DFT results

TiIrGe (F-43m)
functional: DFT-r2SCAN
remark: with most of the surface rearranged
average surface energy of the equilibrium crystal shape: 1.53 J/m^2
flatness of the minimum-surface-energy crystal shape: 1
elongation of the Wulff shape: 1
Wadell sphericity of the Wulff polyhedron: 0.97
E_f of a 5 nm nanoparticle: -0.535 eV atom⁻¹

Zr10ON10 (P3)
functional: DFT-r2SCAN
E_form: -2.01 eV atom⁻¹

Os3B4 (P63/mmc)
functional: DFT-r2SCAN
net magnetic moment μ: 0.00 μB/atom

(10-13) Zr3Si2C2 surface (P-3m1)
functional: DFT-PBEsol
surface energy: 1.76 J/m^2

HfCdCu2S4 (P-42m)
functional: DFT-HSE06
calculated bandgap energy: 2.65 eV

Ta17TiMnLi17O36 (Cm)
functional: HSEsol
remark: the magnetic order is undecided
maximum on-site magnetic moment: 4.11 Bohr magnetons
magnetic polarization J: 0.09 T

In6Zn3P8 (I-4m2)
functional: r2SCAN+rVV10
atomic volume: 23.2 Å³ per atom

CaSbAsO6 (P312)
functional: G0W0 from r2SCAN (with r2SCAN's spin-orbit coupling added)
calculated min. direct gap (G0W0, incl. SOC): 6.28 eV
calculated difference between the direct and fundamental band gaps (G0W0+SOC): 0.29 eV

(001) Hf4SbN4Te surface (P2/m)
functional: DFT-r2SCAN
workfunction: 4.56 eV

κ-W4Hf9S
functional: DFT-r2SCAN
E_form: -0.31 eV atom⁻¹

Ni4Mg3O8 (R-3m)
functional: r2SCAN+U
B0: 172 GPa

(110) Ag3Pd surface (Cmmm), sites: 1
functional: RPA, on RPBE's structures
RPA adsorption energy of O: 1.48 eV
E_ads^RPA(OH): 0.48 eV
RPA adsorption energy of O relative to that of OH: 1.00 eV

calcium wolframate (CaWO4) (Pbcn)
functional: DFT-r2SCAN
atomic volume: 13.6 Å³ per atom
experiment: CaWO4 (I41/a): volume 13.02 Å³/atom (298 K, diffraction)

(10-2) SnNiLi surface (P21/m)
functional: RPBE
H adsorption energy (RPBE): -0.69 eV

Mn6Sr5NaO18 (Cmc21)
functional: DFT-r2SCAN
remark: the magnetic order is undecided
net magnetic moment μ: 0.03 μB/atom

CaW6O12 (R-3), (3-1-21) surface
functional: DFT-r2SCAN
remark: perhaps lowered by a distortion
surface energy: 1.35 J/m^2